Computed values

* LiFe₃Ni₃P₄ (space group P-6m2): r2SCAN ρ 6.04 g/cc, ΔE vs. competing phases 5 meV per atom, energy of cohesion 4.43 eV per atom, electronic DOS g(EF) 0.46 per eV per atom
* WC-type rhenium monocarbide: r2SCAN ρ 16.49 g/cc, energy of cohesion 7.39 eV per atom, electronic DOS g(EF) 0.362 per eV per atom
* MgCdZnO3 (space group Cm): r2SCAN V/N 10.7 Å3/atom
* Mn(NH2)2 (space group P42/nmc): r2SCAN+rVV10 maximum local magnetic moment 3.95 μB, spontaneous magnetization 0.00 T, energy of the lowest non-ferromagnetic order relative to the ferromagnetic state -151 meV per magnetic atom
* K₂SrTc₂O₅F₂ (space group P2₁/m): r2SCAN shear modulus μ 28 GPa, Young's modulus (Y) 72 GPa
* MgZr₂O₅ (space group Pnma): r2SCAN+rVV10 V/N 11.6 Å3/atom
* magnesium cyanamide (MgCN₂) (space group Pnnm): r2SCAN+rVV10 magnetization M 0.00 Bohr magnetons per atom
* In₂WN₂ (space group P6₃/mmc): r2SCAN formation energy from the elements -0.26 eV per atom
* MoCo (space group P2₁/m), (11-1)-oriented surface: PBEsol γ_surf 3.05 J/m2
* Nb₂VS₄ (space group Pbcm): r2SCAN+rVV10 ρ 5.08 g/cc, ΔE vs. competing phases -8 meV per atom, energy of cohesion 5.79 eV per atom
* SrFe₈In₄V₂O₂₄ (space group P-3m1): r2SCAN+U magnetization M 0.00 Bohr magnetons per atom
* IrO(AsO4) (space group P1): r2SCAN+rVV10 ρ 6.25 g/cc, ΔE vs. competing phases 95 meV per atom, energy of cohesion 4.52 eV per atom
* bismuth antimonide (BiSb) (space group Pnma): r2SCAN formation energy from the elements 0.03 eV per atom
* HgBeSe₂ (space group I-42d), (001)-oriented surface: r2SCAN+rVV10 γ_surf 0.57 J/m2
* Al₆TcO₁₂ (space group R-3): HSE06 ρ 4.49 g/cc, ΔE vs. competing phases 107 meV per atom
* HgCdO2 (space group Pnnm): r2SCAN+rVV10 V/N 14.7 Å3/atom; vs experimental value: HgCdO2 (C2/m): volume = 15.04 Å³/atom (diffraction)
* NiPd₃Si₄ (space group P2₁/m): r2SCAN V/N 14.1 Å3/atom
* Ra₂Ag₃Au₆ (space group R-3c), no spin: r2SCAN V/N 23.8 Å3/atom
* BaV₄TlAs₄ (space group P4/mmm): r2SCAN formation energy from the elements -0.56 eV per atom
* Sr₂La₂O₅ (space group Cmcm): r2SCAN calculated energy band gap 3.52 eV
* Ba3SnTe (space group Pnma): r2SCAN V/N 45.1 Å3/atom
* Mo₄Si (space group Pnnm): r2SCAN V/N 15.0 Å3/atom
* Fe₂TaAl (space group P3m1): r2SCAN calculated energy band gap 0.00 eV
* Mg₃MoN₄ (space group Pmmn): r2SCAN magnetization M 0.00 Bohr magnetons per atom
* Si₃O₄N₂H₂ (space group C2/c): the RPA on the volume (on r2SCAN's orbitals) RPA atomic volume 11.20 Å3/atom
* Zn₂MoSiN₄ (space group Pca2₁): r2SCAN formation energy from the elements -0.56 eV per atom
* vanadium monoxide (VO) (space group P6₃/mmc): r2SCAN+U maximum local magnetic moment 2.11 μB, spontaneous magnetization 0.00 T, energy of the lowest non-ferromagnetic order relative to the ferromagnetic state -508 meV per magnetic atom
* Pb₃ZrO₅ (space group P4/nmm): r2SCAN+rVV10 calculated energy band gap 1.87 eV
* CaAlC₂ (space group P-31m): r2SCAN+rVV10 formation energy from the elements -0.09 eV per atom
* HfCoPd₂ (space group P4/mmm): PBEsol V/N 14.5 Å3/atom
* LaAu₃C₃ (space group C2/m): r2SCAN ρ 10.41 g/cc, ΔE vs. competing phases 59 meV per atom, energy of cohesion 5.68 eV per atom, electronic DOS g(EF) 0.25 per eV per atom
* alpha-beryllia: r2SCAN Debye sound velocity 8.19 km s⁻¹, maximum speed of sound in any direction 12.86 km s⁻¹, slowest speed of sound in any crystal direction 7.00 km s⁻¹, acoustic impedance Z (polycrystal) 36.9 MRayl, Cahill–Watson–Pohl κL,min at T = 300 K 1.95 W/(m K)